Calculated properties

We ran r2SCAN+rVV10//rev-vdW-DF2 on the (10-10) face of hexagonal Ti5Si3 (titanium silicide) (P6_3/mcm) (outer planes as cut: Ti2/Ti2Si2/Ti2/Ti2 at depths of 0.0/1.6/3.2/3.8 Å) (remark: not checked against measurements) and found that its WF is 4.03 eV. In the lab, Ti5Si3 (P63/mcm) shows a work function of 3.71 eV.
We ran DFT-PBEsol on a triangular 15-atom Ru island on the (0001) surface of Ru (P63/mmc) (unreconstructed, one layer high on the crystal's own sites, 6×6 cell, bounded by A steps (square microfacets)) and found that its WF is 4.61 eV.
We ran DFT (r2SCAN) on the (100) surface of NiAl (Pm-3m) (17.2 Å slab, with a stepped cut in a cell of 2.86 × 5.72 Å) (remark: r2SCAN probably overstates the clean faces' magnetism) and found that its WF is 4.13 eV. Experimentally, NiAl (CsCl structure (B2), Pm-3m) has a work function of 4.81 eV ((110) face, photoemission low-energy cutoff).
When the (0001) face of hexagonal WC (tungsten carbide) (P-6m2) (WC-type structure, 17.0 Å slab, with a stepped cut in a cell of 5.82 × 5.82 Å at 60°) is calculated with DFT (r2SCAN), the WF is 5.48 eV. When WC (P-6m2) is measured, the work function is 4.3 eV.